DFT results

CoLi$_2$C$_2$O$_6$ [Fdd2] / PBE+U / formation energy per atom -1.98 eV atom⁻¹
Zn$_2$EuNa [P4/mmm] / DFT-PBE / net magnetic moment μ 0.00 μB per atom
Bi$_3$SbTe$_6$, nanosheet / DFT (LDA) / length of lattice vector a 4.270 Å / lattice constant b 7.407 Å / mean nearest-neighbor separation 3.014 Å / distance between the outermost atomic planes 7.437 Å
AlBP$_2$ [P$\bar{6}$m2], pressurized to 3 GPa / DFT (LDA) / density of electronic states g(E) within roughly 0.4 eV on either side of the Fermi level 0.288 states/eV per atom
galena (PbS) [Fm$\bar{3}$m] / DFT-PBEsol / polycrystalline Poisson's ratio ν (Hill average) 0.266 / longitudinal wave speed c$_L$ in a polycrystal 3.669 km/s / isotropic aggregate V$_S$ 2.070 km/s / Θ$_D$ (elastic) 232.5 K [experiment: Poisson's ratio = 0.27 (295 K, Voigt-Reuss-Hill average of measured elastic constants), longitudinal speed of sound = 4080 m/s (cubic, 298 K), transverse speed of sound = 2.049 km/s (295 K, Voigt-Reuss-Hill average of measured elastic constants), Debye temperature = 225 K (cubic NaCl, calorimetric, three-dimensional Debye fit, 50 K to room temperature)]
InSc$_2$YN$_4$ [R$\bar{3}$m] / DFT (LDA) / calculated minimum vertical band gap 1.479 eV
ordered AlP$_{0.4}$As$_{0.4}$Sb$_{0.2}$ [I$\bar{4}$m2] / MACE-MPA-0 (machine-learned potential) (remark: without LO-TO splitting) / highest optical phonon frequency at Γ 395 1/cm
ordered Mg$_{0.25}$Zn$_{0.75}$O [Pm], strained +1.5% in shear between [100] and [001] / DFT (LDA) / electron band mass 0.20 m_e
Ni$_8$CoFe$_2$Mn [Pmm2] / MEAM (force field) / Hill-averaged shear modulus G$_H$ 85.72 GPa / VRH Young's modulus 222.8 GPa / polycrystalline Poisson's ratio ν (Hill average) 0.299 / longitudinal wave speed c$_L$ in a polycrystal 5.919 km/s / isotropic aggregate V$_S$ 3.167 km/s / Θ$_D$ (elastic) 469.9 K
ordered Ga$_{0.75}$Al$_{0.25}$P$_{0.25}$As$_{0.75}$ [Cm] / DFT-PBE / formation energy per atom -0.40 eV atom⁻¹
InN [P6$_3$/mmc] / LAK / volume per atom 13.4 Å^3/atom [experiment: InN (P63mc): volume = 15.39 Å³/atom (diffraction)]
2H-WSe$_2$ [P6$_3$/mmc], (0001) in-plane biaxial strain of +2.4%, no out-of-plane cell relaxation / HSE06@PBE / calculated electronic band gap 1.28 eV [experiment: WSe2 (P63/mmc): band gap = 1.2 eV (n-type)]
ordered CaI$_{0.25}$Br$_{1.75}$ [Cm] / DFT-PBEsol / volume per atom 33.0 Å^3/atom
C36 Co$_2$Ta / DFT (r2SCAN) (remark: doubtful: it includes the strain energy of another functional's geometry) / formation energy per atom -0.09 eV atom⁻¹
ordered Cd$_{0.5}$Hg$_{0.5}$Te [P3m1] / Stillinger-Weber (force field) / volume per atom 33.8 Å^3/atom
Ru$_2$TaTi [Fm$\bar{3}$m] / DFT-PBE / mean carrier speed at the Fermi energy 3.350 10⁵ m/s / Drude ħω_p (rms average over x, y and z) 4.885 eV / ρ$_{0λ}$ averaged over transport directions 9.634 10⁻¹⁶ Ω m²